{"compound": "Ti2Co", "system": "thin film exposing the (001) face, approx. thickness: 10 Å, orientation: {100} (parent cubic basis), substitution: Zr for outermost Ti", "method": "PBEsol+SOC", "work function [eV]": 4.04}
{"compound": "Nb2WSi6", "space_group": "C222", "system": "aluminum dopant on a silicon site (Al_{Si}) (next to 2 Nb, 9 Si and 3 W), 4.17% Al doping", "method": "DFT (r2SCAN)", "density of states within about 0.4 eV of the Fermi level [states/eV per atom]": 0.294}
{"compound": "(110)-oriented Fe7Ga3 surface", "space_group": "C2/m", "system": "10.5 Å slab", "method": "DFT (PBEsol)", "remark": "doubtful", "spin polarisation near the Fermi level [%]": -41.92}
{"compound": "Cu2HfS3", "space_group": "P2_1/m", "method": "SevenNet-l3i5 (machine-learned potential)", "shear modulus (Hill average) [GPa]": 21.67, "Young's modulus (Hill average) [GPa]": 56.68, "Poisson's ratio (Hill average)": 0.308, "longitudinal speed of sound in a polycrystal [km/s]": 3.657, "transverse speed of sound in a polycrystal [km/s]": 1.926, "elastic Debye temperature [K]": 240.1}
{"compound": "chalcopyrite zinc tin arsenide", "system": "scandium dopant on a tin site (Sc_{Sn}), sublattice concentration 1/10", "method": "OFR2", "remark": "doubtful: it includes the strain energy of another functional's geometry", "substitution energy [eV]": -0.89}
{"compound": "La6Pd13Zn4", "space_group": "Im-3m", "system": "platinum dopant on a palladium site (Pt_{Pd}) (6-fold site), sublattice concentration 1/26", "method": "DFT (r2SCAN)", "density of states within about 0.4 eV of the Fermi level [states/eV per atom]": 0.383}
{"compound": "Y2Cr3FeCo2C2", "space_group": "Fmmm", "method": "DFT (PBEsol)", "remark": "not the ground state", "bulk modulus [GPa]": 173}
{"compound": "(11-20)-oriented CaTlSbCl6 surface", "space_group": "P312", "system": "3.5 Å slab", "method": "hybrid DFT (HSE06)", "theoretical band gap [eV]": 3.27}
{"compound": "wurtz-kesterite Ag2ZnSiS4", "system": "copper dopant on a zinc site (Cu_{Zn}), sublattice concentration 1/4", "method": "MACE-MPA-0 (machine-learned potential)", "substitution energy [eV]": 0.97}
{"compound": "beta-lithium orthotantalate", "space_group": "C2/c", "system": "phosphorus dopant on an oxygen site (P_{O}) (site 4 of 4), sublattice concentration 1/16", "method": "B1WC", "theoretical widest gap near the Fermi level [eV]": 1.396, "theoretical gap between filled and empty levels [eV]": 1.276, "net spin moment of the cell [μB]": 1, "largest spin moment on one atom [μB]": 0.339, "measured": "undoped Li3TaO4 (C2/c): smallest direct gap = 4.85 eV (diffuse reflectance)"}
{"compound": "MnNi2Al4", "space_group": "R-3m", "system": "silver dopant on a nickel site (Ag_{Ni}), sublattice concentration 1/8", "method": "DFT (PBEsol)", "substitution energy [eV]": 1.45}
{"compound": "Cr3Co", "space_group": "Pm-3n", "method": "DFT (r2SCAN)", "density of states within about 0.4 eV of the Fermi level [states/eV per atom]": 0.899, "spin polarisation near the Fermi level [%]": 5.96, "largest spin moment on one atom [μB]": 1.467}
{"compound": "ZrSnS3Se", "space_group": "C2/m", "system": "neutral sulfur on the tin site (S_{Sn}) (next to 6 S), 24-atom host supercell, chemical potentials taken from the elemental phases", "method": "DFT (r2SCAN)", "defect formation energy [eV]": 2.96}
{"compound": "Cs2PdTeSe", "space_group": "Pmc2_1", "method": "HISS", "theoretical band gap [eV]": 2.21}
{"compound": "lithium zinc germanate", "space_group": "Pmn2_1", "method": "DFT (LDA)", "mean electron mass [electron masses]": 0.38}
{"compound": "(100)-oriented NaBeP surface", "space_group": "P4/nmm", "system": "13.1 Å slab", "method": "rMGGAC", "ionization potential [eV]": 3.94}
{"compound": "SrNi3Si2", "space_group": "P6_3/mmc", "system": "neutral nickel vacancy defect (Vac_{Ni}) (7-fold site), 36 atoms/cell", "method": "hybrid DFT (HSE06)", "density of states within about 0.4 eV of the Fermi level [states/eV per atom]": 0.328}
{"compound": "hexagonal germanium dioxide", "system": "iron dopant on a germanium site (Fe_{Ge}), sublattice concentration 1/9", "method": "SCAN", "remark": "doubtful: it includes the strain energy of another functional's geometry", "substitution energy [eV]": 2.07}
{"compound": "lutetium pyrosilicate", "space_group": "P4_12_12", "method": "HSEsol", "theoretical widest gap near the Fermi level [eV]": 6.859, "theoretical gap between filled and empty levels [eV]": 6.859, "measured": "Lu2Si2O7 (C2/m): optical gap = 7.15 eV (10 K, exciton peak in synchrotron VUV luminescence excitation)"}
{"compound": "cesium tetrachloroaluminate", "space_group": "Pnma", "system": "neutral chlorine vacancy defect (Vac_{Cl}) (site 1 of 3), 24 atoms/cell", "method": "GW (G₀W₀@r2SCAN)", "remark": "doubtful", "theoretical widest gap near the Fermi level [eV]": 4.149}
{"compound": "HfZrTi2N4", "space_group": "R-3m", "system": "neutral nitrogen vacancy defect (Vac_{N}) (next to 3 Ti and 3 Zr), 32 atoms/cell", "method": "HSEsol", "density of states within about 0.4 eV of the Fermi level [states/eV per atom]": 0.322}
{"compound": "(110)-oriented Sc5Ir4Ga surface", "space_group": "P4/mmm", "system": "6.8 Å slab", "method": "DFT (r2SCAN)", "work function [eV]": 4.15}
{"compound": "La8P4Se2S", "space_group": "C2/m", "method": "rev-vdW-DF2", "theoretical band gap [eV]": 0.00}
{"compound": "magnetite (Fe3O4)", "space_group": "Fd-3m", "system": "Si substituting for O, 12.5% Si", "method": "DFT (PBEsol)", "remark": "doubtful: the cells may be in different spin or electronic states, so their differences needn't come from the stated change", "density of states within about 0.4 eV of the Fermi level [states/eV per atom]": 0.829, "spin polarisation near the Fermi level [%]": -37.46, "net spin moment of the cell [μB]": 10.88, "largest spin moment on one atom [μB]": 3.498}
{"compound": "(100)-oriented In4GaAs2Sb3 surface", "space_group": "Imm2", "system": "8.9 Å slab", "method": "hybrid DFT (HSE06)", "theoretical smallest direct gap [eV]": 1.225}
{"compound": "(100)-oriented YPd7Si2 surface", "space_group": "I4/mmm", "system": "8.0 Å slab", "method": "DFT (r2SCAN)", "density of states within about 0.2 eV of the Fermi level [states/eV per atom]": 0.417}
{"compound": "V6CoPd", "space_group": "Pm-3", "method": "DFT (r2SCAN)", "volume [Å³ per atom]": 13.0}
{"compound": "(10-11)-oriented Y2Ni2Se surface", "space_group": "R-3m", "system": "13.4 Å slab", "method": "DFT (r2SCAN)", "work function [eV]": 2.73}
{"compound": "B2 RhAl", "space_group": "Pm-3m", "system": "Sb substituting for Al, 1 in 16", "method": "DFT (PBEsol)", "substitution energy [eV]": 3.00}
{"compound": "(010)-oriented Zr8N2O surface", "space_group": "C2/m", "system": "3.8 Å slab", "method": "r2SCAN+rVV10", "density of states within about 0.2 eV of the Fermi level [states/eV per atom]": 0.914}
{"compound": "(001)-oriented V4Pd5 surface", "space_group": "I4/mmm", "system": "3.7 Å slab", "method": "DFT (r2SCAN)", "work function [eV]": 4.43}
{"compound": "(010)-oriented Sc5ZrSb6 surface", "space_group": "C2/m", "system": "18.4 Å slab", "method": "DFT (PBEsol)", "work function [eV]": 4.03}